formula & symmetry & system & expt. & functional & remark & result \\
\hline
ordered Si$_{0.5}$Ge$_{0.3}$Sn$_{0.2}$ & No. 160 & substitutional Sb on the Sn site (Sb$_\text{Sn}$) (next to 4 Si), 25% Sb & - & DFT-r2SCAN & - & density of states within about 0.4 eV of the Fermi level 0.206 states/eV per atom \\
CaF$_2$ & No. 225 & - & band gap = 11.8 eV (indirect) & optB88-vdW & - & theoretical widest gap near the Fermi level 7.167 eV; theoretical gap between filled and empty levels 7.167 eV \\
ordered Al$_{1.5}$Ga$_{0.5}$O$_3$ & No. 146 & substitutional Hg on the Ga site (Hg$_\text{Ga}$), 1 in 4 & Al1.5Ga0.5O3 (alloy, R-3c): band gap = 7.88 eV (film, XPS energy-loss onset) & DFT-PBE & - & theoretical widest gap near the Fermi level 3.195 eV; theoretical gap between filled and empty levels 0.000 eV \\
TlGaTe$_2$ & No. 140 & (101)-oriented surface, 5.3 Å film & - & DFT-PBEsol & - & surface energy 0.19 J/m2 \\
MoW$_2$C$_3$ & No. 155 & - & - & DFT-PBEsol & doubtful: it includes the strain energy of another functional's geometry & energy of mixing from WC and MoC in the P-6m2 structure -0.659 meV/atom \\
ferroselite (FeSe$_2$) & - & (100)-oriented surface, 7.0 Å film & - & MACE-MPA-0 (machine-learned potential) & - & surface energy 1.16 J/m2 \\
FeCo$_2$ & No. 164 & (0001)-oriented surface, 18.2 Å film & - & DFT-PBE & - & theoretical band gap 0.00 eV \\
Nb & - & film, in (001) orientation,, about 10 Å thick, with Ta for the outermost Nb & - & DFT-r2SCAN & - & work function 3.70 eV \\
CuAu-ordered GaP$_{0.5}$As$_{0.5}$ & - & - & GaP0.5As0.5 (alloy, F-43m): band gap = 2.0 eV (300 K) & HSE06@PBE & - & theoretical widest gap near the Fermi level 1.554 eV; theoretical gap between filled and empty levels 1.554 eV \\
HfSSe & No. 11 & two-dimensional (2D) nanosheet, 3 layers & - & rev-vdW-DF2 & - & ionization energy 6.06 eV \\
1T-NbSe2 & P-3m1 & sheet, 4 layers & NbSe2 (P63/mmc): work function = 5.9 eV & DFT (LDA) & - & work function 5.10 eV \\
AgMg$_2$GaSe$_4$ & No. 31 & - & - & DFT-PBEsol & - & volume 25.3 Å³/atom \\